Simulation summary

When MgZrO3 (space group Amm2) is calculated with GW (G₀W₀@PBE), the calculated E_g (direct) is 3.677 eV.
When ordered InGa0.5Al0.5O3 (space group R3) (biaxial ε_∥ = -1.2%, (0001) plane) is calculated with SevenNet-l3i5 (machine-learned potential), the total energy per atom referenced to zero strain is 3.929 meV atom⁻¹ and the average in-plane stress (tensile positive) is -4.718 GPa.
When ordered Sc0.5In0.5N (space group R-3m) is calculated with RPBE (remark: without LO-TO splitting), the highest optical phonon frequency at Γ is 552 1/cm.
When orthorhombic perovskite BaTiO3 is calculated with PBE, the calculated band gap is 2.33 eV. As measured, BaTiO3 (perovskite) has a band gap of 3.2 eV (approximate, undoped).
When Ti4CdAlC2 (space group P-6m2) (ε_biax = +1.6% in the (10-10) plane, all other strains zero) is calculated with PBEsol, the mean nearest-neighbour (NN) spacing is 2.317 angstrom, the minimum distance from Cd to its nearest neighbors is 3.062 angstrom and the maximum distance from Cd to its first-shell neighbors is 3.099 angstrom.
When ordered GaP0.5As0.5 (space group P3m1) is calculated with PBEsol+D3(BJ), the Debye characteristic temperature from elastic data is 371.6 K.
When Cs3BiSbBr9 (space group P3m1) (+2.25% shear, axes [11-20] and [1-100]) is calculated with HSE06@PBE, the calculated E_g (direct) is 2.768 eV.
We ran PBEsol on ordered Hf0.5Zr0.5Se2 (space group P-4m2) (remark: without LO-TO splitting) and found that its highest optical phonon frequency at Γ is 231 1/cm.
We ran PBE on Pb9Si (space group R3m) (remark: doubtful: it includes the strain energy of another functional's geometry) and found that its ΔE_f is 0.32 eV per atom.
We ran PBEsol on Fe2Co2PdNi3 (space group Pmm2) (+3% biaxial strain in the (001) plane) and found that its maximum distance from Pd to its first-shell neighbors is 2.596 angstrom and its ε_⊥ (normal to the (001) plane) is -3.620 %.
We ran PBE+D3(BJ) on ordered GaTe0.25Se0.5S0.25 (space group P3m1) (uniaxial strain ε = +1% along [11-20]) and found that its mean transverse normal strain is -0.231 %.
We ran PBE on Na5LiS6 (space group Amm2) (biaxial ε_∥ = -2.25%, (001) plane) and found that its cell volume per atom is 21.4 Å^3/atom.
When Fe3Co2Mn (space group P4/mmm) (-2% biaxial strain in the (001) plane) is calculated with PET-OMat-S (machine-learned potential), the total energy per atom referenced to zero strain is 7.379 meV atom⁻¹ and the average in-plane stress (tensile positive) is -5.210 GPa.
When ordered Hf0.5Ti0.5O2 (space group Pmn2_1) (uniaxial strain ε = +1.5% along [010]) is calculated with CHGNet 0.3.0 (machine-learned potential), the cell volume per atom is 18.2 Å^3/atom.
When B2 LaMg (space group Pm-3m) is calculated with PBEsol, the cell volume per atom is 29.8 Å^3/atom. When it is measured, the volume is 31.05 Å³/atom (diffraction).
When CoNiSi2 (space group Pmn2_1) (biaxial ε_∥ = +2%, (100) plane) is calculated with LDA, the N(E) within ~0.2 eV of E_F is 0.388 states/eV per atom.
We ran LAK on ZrSiSe (space group P4/nmm) and found that its calculated band gap is 0.00 eV.
When ScAlO3 (space group R3) (R3 ordering, 62% unlike pairs) is calculated with LAK (remark: doubtful: it includes the strain energy of another functional's geometry), the ΔE_f is -3.51 eV per atom.
We ran revPBE on ordered AlTa0.5Nb0.5Se4 (space group C2/m) and found that its calculated band gap is 0.00 eV.
We ran AM05 on C15 ZrMn2 (space group Fd-3m) (remark: doubtful: it includes the strain energy of another functional's geometry) and found that its ΔE_f is -0.21 eV per atom. As measured, ZrMn2 (P63/mmc) has a formation enthalpy of -66.6 kJ/mol, or -0.2301 eV/atom (high-temperature drop calorimetry).
We ran PBEsol on ordered ZnS0.5Se0.5 (space group P-4m2) (ε_biax = +3% in the (100) plane, all other strains zero) (remark: without LO-TO splitting) and found that its highest optical phonon frequency at Γ is 262 1/cm.
When Al2PCl (space group P3m1) is calculated with rev-vdW-DF2, the directionally averaged hole effective mass (harmonic mean) is 1.345 m_e.
We ran PBEsol on Fe2IrGa (space group Fm-3m) (with the lattice vectors of Fe2CoGa) and found that its mean nearest-neighbour (NN) spacing is 2.451 angstrom and its mean distance between the iridium site and the 8 closest atoms is 2.451 angstrom.
When InGaO3 (space group R32) (biaxial ε_∥ = -2%, (0001) plane) is calculated with PBEsol, the ε_⊥ (normal to the (0001) plane) is 1.946 %.